Computed values

With DFT (LDA), we obtain for MgCN2 (No. 194) (at p = 4.5 GPa) a volume of 10 A^3/atom. Calculations on ordered Mg0.25Zn0.75S (No. 160) with PET-MAD-S 1.6 (machine-learned potential) yield a volume of 20 A^3/atom. Calculations on ZrSrTeO6 (No. 149) with MACE-MPA-0 (machine-learned potential) yield a volume of 16 A^3/atom. With r2SCAN+D3(BJ), we obtain for ScSb2Se2S2Br (No. 12) (-2% [010] uniaxial strain) a volume of 25 A^3/atom. Calculations on RbCl2F (No. 123) (-0.5% [100] uniaxial strain) with DFT-HSE06 yield a volume of 28 A^3/atom. Calculations on AgAcPH (P4/nmm) with DFT-HSE06 yield a volume of 19 A^3/atom. With DFT-r2SCAN, we obtain for SnC (P3m1) (+1.6% biaxial strain in the (0001) plane) a volume of 16 A^3/atom. With DFT-PBEsol, we obtain for HfAu2Rb2S4 (No. 21) a volume of 26 A^3/atom. Calculations on WNbMo4 (P-3m1) with PET-OMat-S (machine-learned potential) yield a volume of 16 A^3/atom. Calculations on PbAgRbF6 (No. 149) with AM05 yield a volume of 21 A^3/atom. Calculations on RhMo (No. 65) with rev-vdW-DF2 yield a volume of 14 A^3/atom. Calculations on Pd2PtMg (No. 123) (+2% isotropic strain within the (001) plane) with DFT-HSE06 yield a volume of 15 A^3/atom. Calculations on Na2Pd3O4 (Immm) (-1% uniaxial strain along [001]) with optPBE-vdW yield a volume of 13 A^3/atom. With DFT-HSE06, we obtain for MgRbSbI6 (No. 149) (at p = 2 GPa) a volume of 40 A^3/atom. With r2SCAN+D3(BJ), we obtain for Ga3AsSb2 (No. 156) a volume of 26 A^3/atom. As measured, Rh3Ti (Pm-3m) has a volume of 13.96 Å³/atom (diffraction). Calculations on Rh3Ti (No. 166) with DFT-HSE06 yield a volume of 14 A^3/atom. With DFT-PBEsol, we obtain for In2BP3 (No. 119) (-0.5% isotropic strain within the (001) plane) a volume of 20 A^3/atom. Calculations on chalcopyrite GaAs0.5Sb0.5 with DFT (LDA) yield a volume of 25 A^3/atom. Calculations on GaBNP (No. 156) (at p = 2 GPa) with r2SCAN-L yield a volume of 12 A^3/atom. Calculations on Mg3HgSe2Te2 (P3m1) with AM05 yield a volume of 30 A^3/atom. Calculations on Ni2HfAs2 (No. 164) with DFT-HSE06 yield a volume of 16 A^3/atom. Calculations on CuNiRu (No. 156) with DFT-HSE06 yield a volume of 12 A^3/atom. With vdW-DF-C09, we obtain for Mg4RbSb3 (No. 166) a volume of 31 A^3/atom. Calculations on MoHfN2 (No. 149) with DFT-PBEsol yield a volume of 11 A^3/atom. With DFT-HSE06, we obtain for LaAuAlSi2 (I4mm) a volume of 20 A^3/atom. With DFT-r2SCAN, we obtain for La3YO (Pm-3m) (at 1 GPa) a volume of 27 A^3/atom. Calculations on PtRhMoTa (No. 47) with DFT-r2SCAN yield a volume of 15 A^3/atom. With SevenNet-0 (machine-learned potential), we obtain for NiRh5 (No. 123) a volume of 14 A^3/atom. Calculations on Al3Au2Ba (No. 191) with DFT (LDA) yield a volume of 20 A^3/atom. Calculations on BiYSe2F2 (No. 6) with r2SCAN+rVV10+SOC yield a volume of 20 A^3/atom. Calculations on α-ZrBaP2O8 with r2SCAN+D3(BJ) yield a volume of 15 A^3/atom. With DFT-HSE06, we obtain for Na2RbP (No. 59) a volume of 30 A^3/atom.